{"compound": "tetragonal Ca2ZnN2", "space_group": "I4/mmm", "method": "GGA-PBEsol", "lattice constant a [Å]": 3.550, "lattice constant c [Å]": 12.46, "density [g/cm³]": 3.670, "mean distance to the nearest neighbour [Å]": 2.044, "measured": "a = 3.583, c = 12.658 Å"}
{"compound": "CuAu-ordered GaAlAs2", "space_group": "P-4m2", "system": "-0.8% uniaxial strain along [001]", "method": "GGA-PBEsol", "lattice constant a [Å]": 4.022, "lattice constant c [Å]": 5.614, "density [g/cm³]": 4.509, "mean distance to the nearest neighbour [Å]": 2.452, "shortest distance from As to its first shell of neighbours [Å]": 2.451, "longest distance from As to its first shell of neighbours [Å]": 2.454}
{"compound": "cubic W3Ag", "space_group": "Pm-3m", "method": "r²SCAN", "lattice constant a [Å]": 3.990, "density [g/cm³]": 17.23, "mean distance to the nearest neighbour [Å]": 2.822}
{"compound": "AgAl3", "space_group": "P-6m2", "method": "GGA-PBEsol", "lattice constant a [Å]": 2.872, "lattice constant c [Å]": 9.136, "density [g/cm³]": 4.803, "mean distance to the nearest neighbour [Å]": 2.804}
{"compound": "rocksalt magnesium monosulfide", "method": "GGA-PBEsol", "lattice constant a [Å]": 5.178, "density [g/cm³]": 2.697, "mean distance to the nearest neighbour [Å]": 2.589, "mean distance from Mg to its 6 nearest neighbours [Å]": 2.589, "measured": "a = 5.19 Å (cF8), density 2.7 g/cm³"}
{"compound": "defect chalcopyrite zinc gallium sulfide", "method": "GGA-PBEsol", "lattice constant a [Å]": 5.255, "lattice constant c [Å]": 10.32, "density [g/cm³]": 3.880, "measured": "a = 5.274, c = 10.44 Å (defect chalcopyrite, 298 K, structure assignment uncertain), density 3.8 g/cm³ (thiogallate)"}
{"compound": "zincblende zinc monoselenide", "space_group": "F-43m", "method": "GGA-PBEsol", "lattice constant a [Å]": 5.630, "density [g/cm³]": 5.371, "mean distance to the nearest neighbour [Å]": 2.438, "shortest distance from Se to its first shell of neighbours [Å]": 2.438, "longest distance from Se to its first shell of neighbours [Å]": 2.438, "measured": "a = 5.668 Å (cubic, 300 K), density 5.27 g/cm³ (Irtran 4)"}
{"compound": "trigonal AlBN2", "space_group": "P3m1", "method": "GGA-PBEsol", "lattice constant a [Å]": 2.850, "lattice constant c [Å]": 4.664, "density [g/cm³]": 3.330, "mean distance to the nearest neighbour [Å]": 1.641, "shortest distance from N to its first shell of neighbours [Å]": 1.518, "longest distance from N to its first shell of neighbours [Å]": 1.890}
{"compound": "B1 strontium monosulfide", "system": "+3% biaxial strain in the (111) plane", "method": "GGA-PBEsol", "lattice constant a [Å]": 6.040, "density [g/cm³]": 3.615, "mean distance to the nearest neighbour [Å]": 3.020, "shortest distance from S to its first shell of neighbours [Å]": 3.020, "longest distance from S to its first shell of neighbours [Å]": 3.020, "strain normal to the (111) plane [%]": -2.486, "measured": "unstrained SrS (Fm-3m): density 3.643 g/cm³; unstrained SrS (cubic, Fm-3m): a = 6.02 Å"}
{"compound": "anti-NiAs-type niobium(III) nitride", "system": "+2.4% biaxial strain in the (0001) plane", "method": "GGA-PBEsol", "lattice constant a [Å]": 3.029, "lattice constant c [Å]": 5.438, "density [g/cm³]": 8.217, "mean distance to the nearest neighbour [Å]": 2.215, "shortest distance from N to its first shell of neighbours [Å]": 2.215, "longest distance from N to its first shell of neighbours [Å]": 2.215, "measured": "unstrained NbN (phase not stated): density 8.4 g/cm³ (298 K); unstrained NbN (δ (NbN II), hexagonal, P63/mmc): a = 2.968, c = 5.535 Å (X-ray powder diffraction)"}
{"compound": "AgCuAl2", "space_group": "P3m1", "method": "r²SCAN", "lattice constant a [Å]": 2.850, "lattice constant c [Å]": 8.574, "density [g/cm³]": 6.204, "mean distance to the nearest neighbour [Å]": 2.640}
{"compound": "antifluorite Li2Se", "space_group": "Fm-3m", "system": "at 6 GPa", "method": "GGA-PBEsol", "lattice constant a [Å]": 5.685, "density [g/cm³]": 3.357, "mean distance to the nearest neighbour [Å]": 2.462, "shortest distance from Li to its first shell of neighbours [Å]": 2.462, "longest distance from Li to its first shell of neighbours [Å]": 2.462, "change in volume [%]": -12.26, "measured": "Li2Se (Fm-3m) at ambient pressure: a = 6.017 Å (295 K); Li2Se (fluorite, Fm-3m) at ambient pressure: density 2.83 g/cm³ (X-ray)"}
{"compound": "Y2ScInN4", "space_group": "P4mm", "method": "r²SCAN", "lattice constant a [Å]": 3.379, "lattice constant c [Å]": 9.437, "density [g/cm³]": 6.068, "mean distance to the nearest neighbour [Å]": 2.287}
{"compound": "tetragonal CdZnSe2", "space_group": "P-4m2", "system": "-3% uniaxial strain along [001]", "method": "GGA-PBEsol", "lattice constant a [Å]": 4.170, "lattice constant c [Å]": 5.738, "density [g/cm³]": 5.586, "mean distance to the nearest neighbour [Å]": 2.494, "shortest distance from Zn to its first shell of neighbours [Å]": 2.455, "longest distance from Zn to its first shell of neighbours [Å]": 2.455}
{"compound": "stishovite (SiO2)", "space_group": "P42/mnm", "method": "GGA-PBEsol", "lattice constant a [Å]": 4.210, "lattice constant c [Å]": 2.693, "density [g/cm³]": 4.181, "mean distance to the nearest neighbour [Å]": 1.774, "shortest distance from Si to another atom [Å]": 1.774, "measured": "a = 4.179, c = 2.665 Å (powder), density 4.29 g/cm³ (stishovite (rutile structure), 298 K)"}
{"compound": "Ti2CN", "space_group": "R-3m", "method": "GGA-PBEsol", "lattice constant a [Å]": 3.002, "lattice constant c [Å]": 14.74, "density [g/cm³]": 5.272, "mean distance to the nearest neighbour [Å]": 2.122}